DFT results

We ran HSE06 on the (110) surface plane of RuGe (ruthenium germanide) (Pm-3m) (t<sub>film</sub> = 8.5 Å) (remark: doubtful: the k-mesh, or the interpolation on it, may be too coarse) and found that its work function Φ is 4.98 eV.

We ran LDA on the (001) surface plane of rock-salt hafnium carbide (t<sub>film</sub> = 11.4 Å) and found that its near-Fermi-level density of states (DOS, window half-width ≈ 0.2 eV) is 0.152 states/eV per atom.

Experiment gives Zr (α (hcp), P63/mmc) a mean surface energy of 1.9 J/m². When the (0001) surface plane of α-zirconium (t<sub>film</sub> = 7.8 Å) is calculated with EAM (force field), the surface energy is 1.53 J m-2.

Experiment gives ScN (Fm-3m) a volume of 10.94 Å³/atom (diffraction). When B1 scandium nitride is calculated with vdW-DF2, the volume is 12.1 Å³/atom.

We ran PBEsol on Sc4InN5 (R-3m) and found that its formation energy per atom is -1.62 eV atom⁻¹.

We ran LDA on the Ag-Cu-Al compound AgCu<sub>4</sub>Al<sub>5</sub> (Cm) and found that its near-Fermi-level density of states (DOS, window half-width ≈ 0.4 eV) is 0.203 states/eV per atom.

As measured, the (110) surface of ZnTe (F-43m) has a surface energy of 0.56 J/m² ((110) face, fracture energy, fracture experiments). When the (110) surface plane of zinc telluride (F-43m) (t<sub>film</sub> = 4.4 Å) is calculated with PBE, the surface energy is 0.19 J m-2.

We ran PBEsol on TaSi<sub>2</sub>C<sub>3</sub> (P3m1) and found that its volume is 11.6 Å³/atom.

We ran PBE on ordered Cd<sub>0.75</sub>Zn<sub>0.25</sub>Te<sub>0.25</sub>Se<sub>0.75</sub> (R3m) and found that its volume is 29.7 Å³/atom.

We ran rev-vdW-DF2 on GeTiO<sub>3</sub> (R-3) and found that its lattice constant a is 5.011 angstrom, its cell length c is 19.61 angstrom, its theoretical density is 3.938 g/cc, its average nearest-neighbor distance is 1.927 angstrom and its average interlayer spacing is 6.536 angstrom.

We ran LDA on Mo4Se3Te5 (Pm) and found that its near-Fermi-level density of states (DOS, window half-width ≈ 0.4 eV) is 0.326 states/eV per atom.

When a 2D sheet of carbon is calculated with HSE06 (remark: doubtful), the work function Φ is 4.30 eV.

In experiments on AlN (P63mc), the volume is 10.43 Å³/atom (diffraction). When cubic aluminum nitride (F-43m) is calculated with PET-OMAD-S (machine-learned potential), the volume is 10.5 Å³/atom.

As measured, Mg0.5Zn0.5O (alloy, P63mc) has a band gap of 4.5 eV (film). We ran HSE06@PBE on the (11-20) surface plane of ordered Mg<sub>0.5</sub>Zn<sub>0.5</sub>O (R3m) (t<sub>film</sub> = 4.9 Å) and found that its theoretical minimum vertical band gap is 3.916 eV.

We ran SevenNet-0 (machine-learned potential) on MgZnSc4N4F4 (F-43m) and found that its volume is 13.5 Å³/atom.

Experimentally, bulk Si (diamond, Fd-3m) has a band gap of 1.11 eV (298 K). We ran GLLB-SC on the (001) surface of diamond cubic Si (Fd-3m) (8.2 Å film, hydrogen-capped) and found that its theoretical bandgap is 2.42 eV.

We ran PBE on fcc ruthenium and found that its near-Fermi-level density of states (DOS, window half-width ≈ 0.2 eV) is 1.040 states/eV per atom and its average electron speed at the Fermi level is 7.076 10⁵ m/s.

When a sheet of CrCl3 (C2/m) (2 layers) is calculated with rSCAN, the net magnetic moment μ is 0.75 μB per atom.

Experiment gives InN (wurtzite, P63mc) a band gap of 0.67 eV (300 K). We ran MS2 on B1 indium nitride (remark: doubtful: the gap is so narrow that the bands may be crossed or inverted) and found that its theoretical minimum vertical band gap is 0.903 eV.

We ran MS2 on F substituting for O in CaPd3O4 (Pm-3n) (1 in 16) (remark: doubtful: it includes the strain energy of another functional's geometry) and found that its substitution energy E<sub>sub</sub> is 0.48 eV.

When the (100) surface plane of TiNbSi<sub>2</sub> (titanium niobium silicide) (Immm) (t<sub>film</sub> = 5.4 Å) is calculated with PW91, the work function Φ is 3.84 eV.

Experimentally, In0.5Ga1.5O3 (alloy, monoclinic beta-Ga2O3 type (dominant), C2/m) has a band gap of 4.55 eV (film). We ran r2SCAN on P<sub>O</sub> (site 6 of 6) in ordered In<sub>0.5</sub>Ga<sub>1.5</sub>O<sub>3</sub> (Cm) (1 of 18 replaced) and found that its theoretical largest eigenvalue gap in the neighborhood of the Fermi level is 1.375 eV and its theoretical occupied-unoccupied gap is 1.375 eV.

When Ta<sub>Ti</sub> in Ti<sub>2</sub>AlC MAX phase (1 of 16 replaced) is calculated with LAK (remark: doubtful: it includes the strain energy of another functional's geometry), the substitution energy E<sub>sub</sub> is 0.06 eV.

When the (010) surface plane of Fe-Co-Pt compound Fe<sub>2</sub>CoPt (Immm) (t<sub>film</sub> = 8.5 Å) is calculated with PBE, the net magnetic moment μ is 1.99 μB per atom.

We ran SCAN on the (11-20) surface plane of wurtzite beryllium oxide (P6<sub>3</sub>mc) (t<sub>film</sub> = 13.5 Å) (remark: doubtful: it includes the strain energy of another functional's geometry) and found that its surface energy is 1.63 J m-2.

We ran PBE+D4 on the (001) surface plane of CdAs (cadmium arsenide) (Pbca) (t<sub>film</sub> = 4.1 Å) and found that its valence band maximum below the vacuum level is 4.51 eV.

When neutral V<sub>Ba</sub> (next to 8 Ba, 4 Ge and 3 Si) in ordered BaGe<sub>0.5</sub>Si<sub>0.5</sub> (Amm2) (28-atom supercell) is calculated with PBEsol, the near-Fermi-level density of states (DOS, window half-width ≈ 0.4 eV) is 0.439 states/eV per atom.

When the (10-10) surface plane of AlGa<sub>2</sub>N<sub>3</sub> (aluminum gallium nitride) (P-3m1) (t<sub>film</sub> = 7.7 Å) is calculated with WC, the work function Φ is 5.40 eV.

We ran r2SCAN+rVV10 on neutral Al<sub>In</sub> in ordered In<sub>0.5</sub>Al<sub>0.5</sub>P (Pmc2<sub>1</sub>) (32-atom cell, chemical potentials of the pure elements) and found that its energy of formation is -0.69 eV.

We ran PBE on a two-dimensional (2D) nanosheet of HfSnTe₂Se₂ (remark: doubtful) and found that its work function Φ is 5.40 eV.

In the lab, bulk HgS (P3121) shows a band gap of 2.0 eV (red form). We ran HSE06 on the (10-10) surface plane of α-mercury sulfide (t<sub>film</sub> = 4.8 Å) (remark: doubtful: a label or description may not fit the structure that was computed) and found that its theoretical bandgap is 2.21 eV.

We ran PBEsol on the (001) surface plane of rock-salt potassium chloride (t<sub>film</sub> = 18.7 Å) and found that its average nearest-neighbor distance is 3.103 angstrom and its slab thickness between the outermost nuclei is 15.63 angstrom.